Calculations on a (0001)-oriented surface of α-quartz germanium dioxide (space group P3_221) (5.8 Å thin film) with DFT-r2SCAN yield an E_vac − E_CBM of 6.06 eV.
With PBE+D3(BJ), we obtain for GeAsSe (space group Pnna) a volume per atom of 24.9 Å³/atom. Experiment gives GeAsSe (Pnna) a volume of 24.94 Å³/atom (diffraction).
Calculations on an Ag atom occupying an Au lattice site (site 1 of 3) in AuCuSn2 (space group R3) (1 of 6 replaced) with PET-MAD-S 1.6 (machine-learned potential) yield a substitution energy of 0.52 eV.
Calculations on a (11-20)-oriented surface of VMoN2 (space group P6_3/mmc) (4.2 Å thin film) with DFT-PBE yield a near-Fermi-level density of states (DOS, window half-width ≈ 0.2 eV) of 0.745 states/eV per atom.